Task: estimate the PBEsol result for CaGaSiH [P3m1, No. 156] ((0001)-plane biaxial strain: +3%, cell clamped out of plane) (remark: without LO-TO splitting).
Answer: maximum zone-center phonon frequency (no LO-TO splitting) 1144 cm^-1

Q: What does PET-OMat-S (machine-learned potential) give for Hf2MoTiN4 [I4/mmm] (remark: without LO-TO splitting)?
A: The maximum zone-center phonon frequency (no LO-TO splitting) is 595 cm^-1.

Q: What does PET-OMAD-S (machine-learned potential) give for SnGeO4 [I4_1/a, No. 88] (remark: without LO-TO splitting)?
A: The maximum zone-center phonon frequency (no LO-TO splitting) is 762 cm^-1.

Q: What does MEAM (force field) give for omega-phase titanium ((0001)-plane biaxial strain: -1.5%, cell clamped out of plane) (remark: without LO-TO splitting)?
A: The maximum zone-center phonon frequency (no LO-TO splitting) is 269 cm^-1.

Task: estimate the PBEsol result for B20 TcSi (remark: without LO-TO splitting).
Answer: maximum zone-center phonon frequency (no LO-TO splitting) 439 cm^-1

Task: estimate the PBEsol result for rhombohedral lithium metaniobate [R3c, No. 161] (pressure: 4 GPa) (remark: without LO-TO splitting).
Answer: maximum zone-center phonon frequency (no LO-TO splitting) 889 cm^-1
In the lab, LiNbO3 (R-3) at ambient pressure shows a highest zone-centre phonon of 738 cm⁻¹ (powder, Raman scattering).

Q: What does PBEsol give for anatase titanium(IV) oxide (pressure: 3 GPa) (remark: without LO-TO splitting)?
A: The maximum zone-center phonon frequency (no LO-TO splitting) is 632 cm^-1.
Measurements on TiO2 (anatase, I41/amd) at ambient pressure find a highest zone-centre phonon of 639 cm⁻¹ (powder, Raman).

Q: What does PET-OMAD-S (machine-learned potential) give for chalcopyrite copper thiogallate [I-42d, No. 122] (remark: without LO-TO splitting)?
A: The maximum zone-center phonon frequency (no LO-TO splitting) is 351 cm^-1.
Experimentally, CuGaS2 (I-42d) has a highest zone-centre phonon of 372 cm⁻¹ (chalcopyrite, Raman spectroscopy).

Q: What does r2SCAN give for the hafnium tantalum titanium nitride HfTaTi2N4 [I-4m2, No. 119] (remark: without LO-TO splitting)?
A: The maximum zone-center phonon frequency (no LO-TO splitting) is 583 cm^-1.

Task: estimate the r2SCAN result for CsCl-type YMg (remark: without LO-TO splitting).
Answer: maximum zone-center phonon frequency (no LO-TO splitting) 229 cm^-1

Task: estimate the PBEsol result for cubic strontium dichloride ((110) plane strained biaxially by +0.5%) (remark: without LO-TO splitting).
Answer: maximum zone-center phonon frequency (no LO-TO splitting) 180 cm^-1

Task: estimate the PET-OMAD-S (machine-learned potential) result for the Ti-Ru-Mo compound Ti2RuMo [P4/mmm, No. 123] (remark: without LO-TO splitting).
Answer: maximum zone-center phonon frequency (no LO-TO splitting) 318 cm^-1

Q: What does PBEsol give for Ruddlesden-Popper dibarium stannate (pressure: 4.5 GPa) (remark: without LO-TO splitting)?
A: The maximum zone-center phonon frequency (no LO-TO splitting) is 658 cm^-1.

Q: What does PBE give for rocksalt calcium monoselenide (remark: without LO-TO splitting)?
A: The maximum zone-center phonon frequency (no LO-TO splitting) is 169 cm^-1.
Experiment gives CaSe (Fm-3m) a highest zone-centre phonon of 168 cm⁻¹ (single crystal, infrared reflection).

Task: estimate the PET-OMAD-S (machine-learned potential) result for perovskite caesium cadmium fluoride (remark: without LO-TO splitting).
Answer: maximum zone-center phonon frequency (no LO-TO splitting) 376 cm^-1

Task: estimate the PBEsol result for the rubidium lanthanum oxide RbLaO2 [R-3m, No. 166] (remark: without LO-TO splitting).
Answer: maximum zone-center phonon frequency (no LO-TO splitting) 412 cm^-1

Q: What does PBEsol give for wurtzite AlN [P63mc] (+3% uniaxial strain along [11-20]) (remark: without LO-TO splitting)?
A: The maximum zone-center phonon frequency (no LO-TO splitting) is 708 cm^-1.
As measured, AlN (F-43m) has a highest zone-centre phonon of 646 cm⁻¹ (film, infrared spectroscopic ellipsometry).

Task: estimate the PBEsol result for the Ti-Ta-Nb-Al compound TiTaNbAl5 [P4/mmm, No. 123] (remark: without LO-TO splitting).
Answer: maximum zone-center phonon frequency (no LO-TO splitting) 333 cm^-1

Task: estimate the PBEsol result for NbTaN2 [P-3m1] (remark: without LO-TO splitting).
Answer: maximum zone-center phonon frequency (no LO-TO splitting) 556 cm^-1

Q: What does PBEsol give for the Ru-Ir-Ni-Al compound RuIrNiAl3 [P4mm, No. 99] (remark: without LO-TO splitting)?
A: The maximum zone-center phonon frequency (no LO-TO splitting) is 409 cm^-1.

Task: estimate the PBEsol result for tetragonal caesium superoxide [I4/mmm, No. 139] (remark: without LO-TO splitting).
Answer: maximum zone-center phonon frequency (no LO-TO splitting) 1189 cm^-1
Experimentally, CsO2 (I4/mmm) has a highest zone-centre phonon of 1134 cm⁻¹ (powder, 295 K, Raman).

Task: estimate the PBEsol result for the niobium titanium nitride NbTi3N4 [Cmmm, No. 65] (remark: without LO-TO splitting).
Answer: maximum zone-center phonon frequency (no LO-TO splitting) 613 cm^-1

Q: What does PBEsol give for w-boron nitride (pressure: 3 GPa) (remark: without LO-TO splitting)?
A: The maximum zone-center phonon frequency (no LO-TO splitting) is 1122 cm^-1.
As measured, BN (hexagonal, AA' stacking, P63/mmc) at ambient pressure has a highest zone-centre phonon of 1367 cm⁻¹ (infrared spectroscopy).

Task: estimate the PBEsol result for Li2AuGa [F-43m] (remark: without LO-TO splitting).
Answer: maximum zone-center phonon frequency (no LO-TO splitting) 402 cm^-1